Compound  Space group  System  Theory  Remark  Result  experimental value
ZrCl4  P2_12_12  scheme: MBD-FI, parts: layers  HSE06+TS (on r2SCAN+rVV10's structures)  -  exfoliation energy in HSE06+TS 14.1 meV/Å²  -
ordered Sn0.75Ge0.25Se  P2_1  spin-unpolarized  r2SCAN+rVV10  -  volume 26.4 Å³/atom  -
BaCuO2  P4_2/mmc  ion: O, by: vacancy, directions: 3  r2SCAN+U (on a learned potential's structures, which DFT didn't relax again where its forces were small, with any size correction from that potential's own relaxations)  here with no correction for the supercell's size  migration barrier for O by vacancies in all three directions 0.75 eV  -
WPtAg  P2/m  -  DFT-r2SCAN  -  bulk modulus 206 GPa  -
Y7Ir6  R-3m  -  DFT-r2SCAN  -  mean surface energy of the equilibrium shape 1.31 J/m²; share of the equilibrium shape on its main form of face 38 %; flatness of the equilibrium shape 1.36; elongation of the equilibrium shape 1; sphericity of the equilibrium shape 0.90; formation energy of a 5 nm particle -0.640 eV per atom  -
orthorhombic perovskite LuCoO3  -  (201)-oriented surface, spin-unpolarized  DFT-r2SCAN  may be polar  surface energy 1.96 J/m2  -
ScCo2Zn  Fm-3m  -  DFT-r2SCAN  -  net moment 0.00 μB/atom  -
CsCuTe  P4/nmm  -  HSE06+D3  -  theoretical least direct gap 1.21 eV; theoretical band gap with spin-orbit coupling 0.88 eV; density 6.17 g/cm³; energy above competing phases 55 meV/atom  -
Ca3CdO4  Cmmm  -  DFT-r2SCAN  -  energy of formation -2.74 eV/atom  -
TiNiSi-type YPdAl  -  -  DFT-r2SCAN  -  bulk modulus 103 GPa  -
Nb3Fe3Al2  P6_3/mmc  -  DFT-r2SCAN  -  net moment 0.34 μB/atom  -
RhBi3  Im-3  (110)-oriented surface  DFT-r2SCAN  -  adsorption energy of whole CH4 in r2SCAN -0.11 eV  -
Ag2HgSnTe4  P-42m  -  r2SCAN+rVV10  -  shear modulus 12 GPa; Young's modulus 32 GPa  -
BaCo10As6  Pnma  -  DFT-r2SCAN  -  volume 14.7 Å³/atom  volume = 14.82 Å³/atom (diffraction)
Pb2YSbO6  C2  -  DFT-r2SCAN  -  energy of formation -2.06 eV/atom  -
Zn2Al2Se5  P2_1  arsenic substitutional on selenium  the study of a defect (r2SCAN, against HSE06's band edges, with one trapped carrier's self-interaction removed)  -  defect's formation energy in mid-gap, under the growth that favours it 0.21 eV  -
wollastonite (CaSiO3)  P-1  -  an estimate of Ce³⁺'s light (r2SCAN+U ΔSCF and a learned potential's force constants)  -  estimated Stokes shift of Ce³⁺ 0.20 eV; estimated width of each of Ce³⁺'s two emission bands at 300 K 180 meV  -
WCrSn  I4/mmm  -  DFT-r2SCAN  -  density 11.28 g/cm³; cohesive energy 4.73 eV/atom; states at Fermi level 0.085 per eV per atom  -
PdCuAu3  C2/m  -  DFT-r2SCAN  -  volume 15.9 Å³/atom  -
Pb18Ti5TeO36  Cm  -  r2SCAN+rVV10  -  net moment 0.00 μB/atom  -
FeGa  P4/mmm  -  OFR2  -  volume 12.7 Å³/atom  FeGa (R-3m): volume = 13.33 Å³/atom (diffraction)
TiW2O6  P2_1/c  -  DFT-r2SCAN  -  volume 10.8 Å³/atom  -
NaLiTlMgSbSe4  R3m  (0001)-oriented surface  DFT-r2SCAN  -  surface energy 0.18 J/m2  -
BeSiP2  I-42d  (110) surface  DFT-r2SCAN  -  ionization energy 5.84 eV  -